Calculations on orthorhombic WP₂(010) surface (Cmc2₁, No. 36) (d_slab = 11.2 Å) with PBEsol yield a workfunction of 4.9 eV.

Experiment gives undoped C (diamond, Fd-3m) a band gap of 5.45 eV. Calculations on a substitutional boron atom (B_C) in rhombohedral C (R3̄m, No. 166) (doped at 1 in 32, biaxially strained by +0.5% in the (111) plane) with non-SCC DFTB (tight binding) yield a calculated widest band gap in the vicinity of the Fermi level of 7.662 eV and a calculated ε(lowest unoccupied) − ε(highest occupied) of 0.000 eV.

Calculations on tetragonal Ga₄Ta₃NbO₁₆ (I4̄2m, No. 121) with MACE-MPA-0 (machine-learned potential) yield a compression modulus of 172 GPa.

Calculations on orthorhombic GeSiO₄(110) surface (C222₁, No. 20) (d_slab = 15.2 Å) with PBE yield a surface energy γ of 0.9 J m-2.

Calculations on rock-salt PbSe(110) surface (Fm3̄m, No. 225) (d_slab = 8.7 Å) with SevenNet-l3i5 (machine-learned potential) yield a surface energy γ of 0.2 J m-2.

With PBEsol, we obtain for aluminum-site mercury (Hg_Al) (next to 6 Al and 6 Nb) in trigonal Ti₃Nb₃Al₂C₄ (P3m1, No. 156) (12.5% Hg doping) a DOS near E_F (about ±0.4 eV) of 0.337 states/eV per atom.

With PBE, we obtain for a slab model of the (110) surface of WO₂ (film thickness ~10 Å) a workfunction of 4.8 eV.

Calculations on monoclinic In₃Ga₂AsSb₄ (Cm, No. 8) with PBE yield an atomic volume of 32 Å³/atom.

Calculations on nickel-site copper (Cu_Ni) in tetragonal LuNi₂B₂C (I4/mmm, No. 139) (10% Cu doping) with PBEsol yield an a of 3.433 angstrom, a c of 10.52 angstrom, a mean dopant-site bond length (CN = 4) of 2.129 angstrom and an atomic volume change ΔΩ/Ω_0 of 0.608 %.

With PBEsol+D3(BJ), we obtain for phosphorus-site carbon (C_P) (next to 4 Ga) in orthorhombic Ga₅AlP₆ (C222, No. 21) (substituted fraction x = 1/12) (remark: doubtful: it includes the strain energy of another functional's geometry) a substitution energy of 2.7 eV.

With LAK, we obtain for orthorhombic FeNiB (Fmmm, No. 69) a net spin moment of 0.9 μB per atom.

Calculations on a freestanding sheet of monoclinic In₆Se₅S (Cm, No. 8) (2 monolayers) with r2SCAN+D3(BJ) yield a cleavage energy of 0.3 J m-2.

Calculations on tetragonal FeCoPd (I4mm, No. 107) with PBE yield a DOS near E_F (about ±0.2 eV) of 0.832 states/eV per atom, an average Fermi velocity of 3.037 10⁵ m/s, a near-E_F spin polarization of -65.59 % and a largest local magnetic moment (spin contribution) of 2.885 μB.

In experiments on GaTe (P63/mmc), the smallest direct gap is 1.45 eV (film, optical transmission). Calculations on a freestanding sheet of ε-GaTe (3 monolayers) with LDA yield a calculated E_g^dir of 1.043 eV.

With PBE+D3(BJ), we obtain for Cl substituting for Se in Se (P3121) (11.1% Cl) a c of 5.145 angstrom, a mean dopant-site bond length (CN = 2) of 2.817 angstrom and an atomic volume change ΔΩ/Ω_0 of 0.767 %.

With r2SCAN+SOC, we obtain for a (110) film of ZrC (about 8 Å thick) a DOS near E_F (about ±0.2 eV) of 0.392 states/eV per atom.

Calculations on iron-site manganese (Mn_Fe) in alpha-BiFeO₃ (substituted fraction x = 1/6) with PBE yield a net spin magnetization integrated over the cell of 1 μB and a largest local magnetic moment (spin contribution) of 3.888 μB.

Calculations on zinc-blende SiSn(110) surface (hydrogen-terminated film, 10.7 Å thick) with HSE06@PBE yield an electron affinity of 3.3 eV.

Calculations on tin-site arsenic (As_Sn) in rhombohedral SnSi₉ (R3m, No. 160) (substituted fraction x = 1/4) with r2SCAN yield a substitution energy of -0.2 eV.

With LDA, we obtain for a freestanding sheet of beta-ZrNCl (2 monolayers) a hole effective mass (harmonic mean over directions) of 1.332 m0.

With r2SCAN, we obtain for a neutral Ru-on-Pt antisite in Ru2Pt (R32) (24-atom cell) a DOS near E_F (about ±0.4 eV) of 1.052 states/eV per atom.

Calculations on chalcopyrite AgGaSe₂(110) surface (I4̄2d, No. 122) (d_slab = 6.4 Å) with PBE yield a VBM depth below vacuum of 5.7 eV.

With rSCAN, we obtain for a freestanding sheet of Al₃BN₄ (remark: doubtful: the cell and its end members may not have kept one structure) a mixing enthalpy ΔH_mix with respect to BN and AlN in the same 2D structure of 204.4 meV/atom.

With PBEsol, we obtain for a neutral aluminum vacancy defect (v_Al) (site 1 of 2) in rhombohedral InGaAl₂O₆ (R3, No. 146) (simulation box of 40 atoms) a net spin magnetization integrated over the cell of 3 μB and a largest local magnetic moment (spin contribution) of 0.344 μB.

Calculations on a freestanding sheet of monoclinic Hf₄ZrSe₁₀ (C2/m, No. 12) (2 monolayers) with LDA yield an electron affinity of 5.4 eV.

Calculations on a (11-20) film of CdHgS2 (about 8 Å thick) with HSE06 yield an electron affinity of 4.2 eV.

With PBE, we obtain for a neutral oxygen vacancy defect (v_O) in scheelite-type HfGeO₄ (simulation box of 24 atoms) a calculated widest band gap in the vicinity of the Fermi level of 2.858 eV and a calculated ε(lowest unoccupied) − ε(highest occupied) of 2.858 eV.

Calculations on monoclinic ZrSnGeSiO₈ (Pm, No. 6) with PBEsol yield an effective mass of electrons of 0.37 m0.

Calculations on a neutral aluminum vacancy defect (v_Al) (site 3 of 5) in trigonal GaAl₅P₆ (P3m1, No. 156) (simulation box of 36 atoms) with PBE+D3 yield a calculated widest band gap in the vicinity of the Fermi level of 1.187 eV and a calculated ε(lowest unoccupied) − ε(highest occupied) of 0.000 eV.

Measurements on MgZnO2 (alloy, P63mc) find a band gap of 4.5 eV (film). With TASK, we obtain for magnesium-site lithium (Li_Mg) in monoclinic MgZnO₂ (Cm, No. 8) (25% Li-doped, under -2% (101̄0) epitaxial strain) a calculated widest band gap in the vicinity of the Fermi level of 3.554 eV and a calculated ε(lowest unoccupied) − ε(highest occupied) of 0.000 eV.

With HSE06@PBE, we obtain for rhombohedral CaMgS₂(112̄0) surface (R3̄m, No. 166) (d_slab = 3.8 Å) a calculated E_g^dir of 3.570 eV.

As measured, GaP (P63mc) has a band gap of 2.19 eV (nanostructure, film, 10 K, photoluminescence excitation). With HSE06@PBE, we obtain for wurtzite GaP (P63mc) a calculated band-gap energy of 2.2 eV.